First-principles data

At the PET-MAD-S 1.6 (machine-learned potential) level, Hf2ZrTiO8 (P2) (-1% biaxial strain in the (001) plane) shows a volume of 13.4 Å³/atom.
According to PBE+D3(BJ), Al3B5N8 (Imm2) (at 3 GPa) has a volume of 8.6 Å³/atom.
According to Stillinger-Weber (force field), Zn3S2Se (P3m1) has a volume of 20.8 Å³/atom.
At the DFT (PBEsol) level, Y2AuAgSb4 (P-4m2) shows a volume of 23.3 Å³/atom.
Experimentally, AgZn (Pm-3m) has a volume of 15.72 Å³/atom (diffraction). At the DFT (PBEsol) level, AgZn (R-3m) shows a volume of 15.4 Å³/atom.
Experimentally, SiSe2 (Ibam) has a volume of 28.28 Å³/atom (diffraction). At the DFT-LDA level, SiSe2 (Ibam) (remark: doubtful: it relaxed to a cell whose proportions differ from the given one's by over 8%) shows a volume of 25.9 Å³/atom.
When GaRu (Pm-3m) is measured, the volume is 13.64 Å³/atom (diffraction). According to PW91, B2 GaRu (Pm-3m) has a volume of 13.9 Å³/atom.
In experiments on MnFeAs (P4/nmm), the volume is 14.00 Å³/atom (diffraction). At the DFT (PBEsol) level, MnFeAs (P4/nmm) shows a volume of 12.9 Å³/atom.
According to DFT-LDA, WMo2ReS8 (Pmm2) has a volume of 16.7 Å³/atom.
According to r2SCAN meta-GGA, In2GaSb2As (Imm2) has a volume of 30.5 Å³/atom.
According to GFN1-xTB (tight binding), Ag2ClI (R-3m) has a volume of 25.2 Å³/atom.
According to DFT (PBEsol), NbSi2C2Sn (P3m1) has a volume of 14.6 Å³/atom.
In experiments on SiO2 (P41212), the volume is 14.27 Å³/atom (diffraction). At the AM05 level, low cristobalite (silicon(IV) oxide) shows a volume of 15.6 Å³/atom.
According to DFT-LDA, ZrTi3O8 (C2/m) (at 6 GPa) has a volume of 10.4 Å³/atom.
According to r2SCAN meta-GGA, CaAl2PbO6 (P4/mmm) (at 1.5 GPa) has a volume of 10.4 Å³/atom.
As measured, Au (Fm-3m) at ambient pressure has a volume of 16.96 Å³/atom (diffraction). According to PBE+D3(BJ), gold (at 12 GPa) has a volume of 16.4 Å³/atom.
At the DFT (PBE) level, ZrTiC2 (Pmmn) shows a volume of 11.6 Å³/atom.
According to DFT (PBEsol), In4Ga2PAs5 (C2) (+0.75% biaxial strain in the (001) plane) has a volume of 26.0 Å³/atom.
Experiment gives ZrC (Fm-3m) a volume of 12.98 Å³/atom (298 K, diffraction). At the DFT (PBE) level, ZrC (P63/mmc) shows a volume of 15.5 Å³/atom.
At the MACE-MPA-0 (machine-learned potential) level, TaNb2C3 (P-3m1) shows a volume of 11.4 Å³/atom.
Measurements on NbC (Fm-3m) find a volume of 11.16 Å³/atom (diffraction). According to PET-OMat-S (machine-learned potential), niobium(IV) carbide (F-43m) has a volume of 14.4 Å³/atom.
At the DFT (PBEsol) level, BaCaF2I2 (R3m) shows a volume of 28.9 Å³/atom.
At the DFT-LDA level, WMoS2Se2 (P-6m2) (+0.5% uniaxial strain along [1-100]) shows a volume of 18.2 Å³/atom.
According to DFT (PBE), HfTiVN3 (P3m1) (-0.8% biaxial strain in the (11-20) plane) (remark: doubtful) has a volume of 10.0 Å³/atom.